First-principles data

When cubic perovskite BaNbO3 in Pm-3m is calculated with SCAN+rVV10, the volume is 13.7 Å³/atom. As measured, it has a volume of 13.18 Å³/atom (diffraction).
We ran HSE06 hybrid DFT on Ga2Se2S in I4_1md and found that its volume is 27.9 Å³/atom.
We ran PET-OMAD-S (machine-learned potential) on MgYCuAsP in P3m1 (1:1 superlattice) and found that its volume is 19.1 Å³/atom.
When hafnium zirconium iron selenide (Hf3Zr3FeSe2) in P31m (2:2 superlattice) is calculated with HSE12, the volume is 18.9 Å³/atom.
When ZrTi2NiSi4 in Pm is calculated with DFT (PBEsol), the volume is 15.1 Å³/atom.
When MoWIr2Co4 intermetallic in Amm2 (1:1 superlattice) is calculated with DFT (PBEsol), the volume is 12.3 Å³/atom.
We ran SevenNet-0 (machine-learned potential) on PdCuTe2Se2 in P2 (2:2 superlattice) and found that its volume is 22.9 Å³/atom.
We ran MS1 on TlAlPAs in Pmm2 and found that its volume is 25.2 Å³/atom.
When 1T-SnSe2 in P-3m1 is calculated with optPBE-vdW, the volume is 27.8 Å³/atom. When it is measured, the volume is 25.73 Å³/atom (diffraction).
When MoWSiGe3 in Cm (2:2 superlattice) is calculated with PET-MAD-S 1.6 (machine-learned potential), the volume is 14.6 Å³/atom.
When GeScBiS2Te2 in Pmm2 (2:2 superlattice) is calculated with DFT (PBEsol), the volume is 27.7 Å³/atom.
We ran MACE-MPA-0 (machine-learned potential) on VWO4 in P21/m (4 + 4 superlattice) (remark: doubtful: it relaxed to a cell whose proportions differ from the given one's by over 8%) and found that its volume is 12.5 Å³/atom.
We ran DFT (PBEsol) on HfRh2AsP in P3m1 (1 + 1 superlattice) and found that its volume is 16.1 Å³/atom.
We ran rev-vdW-DF2 on In2SeSH2 in Pm (2:2 superlattice) and found that its volume is 24.0 Å³/atom.
When Sb2As5P5 in Pm (1:1 superlattice) is calculated with PET-OMAD-S (machine-learned potential), the volume is 20.9 Å³/atom.
We ran r2SCAN meta-GGA on CaYSeS in P4/mmm (3 + 3 superlattice) and found that its volume is 23.2 Å³/atom.